TiNb2N3 (space group P-3m1, no. 164) by DFT-PBEsol -> volume 10.1 Å³/atom
Y5Ni2Bi (space group I4/mcm), -2.4% biaxial strain in the (001) plane by PET-OMAD-S (machine-learned potential) -> volume 24.0 Å³/atom
TiAl (space group P-6m2), at 4 GPa by AM05 -> volume 15.7 Å³/atom
ZrSiC2 (space group P63mc) by DFT-PBE -> volume 13.5 Å³/atom
Pb2TiVO6 (space group P4/mmm, no. 123) by DFT (LDA) -> volume 11.4 Å³/atom
brookite TiO2 (space group Pbca), -1% uniaxial strain along [010] by DFT-PBE -> volume 11.0 Å³/atom; vs lab value: unstrained TiO2 (Pbca): volume = 10.72 Å³/atom (diffraction)
ZrTa4C5 (space group R-3m, no. 166), -1% equibiaxial strain in (0001) by DFT-PBE -> volume 11.4 Å³/atom
B1 lithium chloride by DFT (LDA) -> volume 15.3 Å³/atom; vs lab value: volume = 17.00 Å³/atom (diffraction)
ordered Sn0.5Ge0.5Te (space group C2/m, no. 12), -1.5% equibiaxial strain in (100) by DFT-PBE -> volume 29.7 Å³/atom
HfTiV2O8 (space group Cmm2, no. 35), -1.2% uniaxial strain parallel to [100] by MACE-MPA-0 (machine-learned potential) -> volume 11.0 Å³/atom
V4Ni4SnSi3 (space group P-43m), -0.8% uniaxial strain along [111] by MACE-MPA-0 (machine-learned potential) -> volume 14.5 Å³/atom
WSSe (space group R3m, no. 160), -0.75% equibiaxial strain in (0001) by SevenNet-l3i5+D3(BJ) (machine-learned potential) -> volume 18.0 Å³/atom
ZrNbRu2Si2 (space group Pm, no. 6), pressure: 8 GPa by DFT-PBEsol -> volume 14.5 Å³/atom
HfVCSi (space group R3m) by MACE-MPA-0 (machine-learned potential) -> volume 13.7 Å³/atom
ordered Si3.5Ge1.5C2 (space group R3m, no. 160), pressure: 1.5 GPa by rev-vdW-DF2 -> volume 14.2 Å³/atom
BaPbZr2O6 (space group Pmm2) by PET-OMat-S (machine-learned potential) -> volume 15.1 Å³/atom
L12 AuAg3 (space group Pm-3m) by PET-OMAD-S (machine-learned potential) -> volume 16.6 Å³/atom
zinc-blende InP (space group F-43m), +1% biaxial strain in the (001) plane by DFT (LDA) -> volume 25.1 Å³/atom; vs lab value: unstrained InP (F-43m): volume = 25.03 Å³/atom (diffraction)
rock salt calcium sulfide by DFT-PBE -> volume 23.4 Å³/atom; vs lab value: volume = 23.03 Å³/atom (diffraction)
GaBAsSb (space group R3m) by rev-vdW-DF2 -> volume 20.3 Å³/atom
ordered Ta0.5Nb0.5Co2 (space group P-6m2, no. 187), +1.2% equibiaxial strain in (0001) by SevenNet-0 (machine-learned potential) -> volume 12.9 Å³/atom
aluminum antimonide by WC -> volume 29.2 Å³/atom; vs lab value: volume = 28.86 Å³/atom (diffraction)
Sn5S2Se3 (space group R-3m) by DFT-PBE -> volume 26.6 Å³/atom
ordered Cd0.5Hg0.5Te (space group P3m1, no. 156), -3% uniaxial strain parallel to [11-20] by Stillinger-Weber (force field) -> volume 33.5 Å³/atom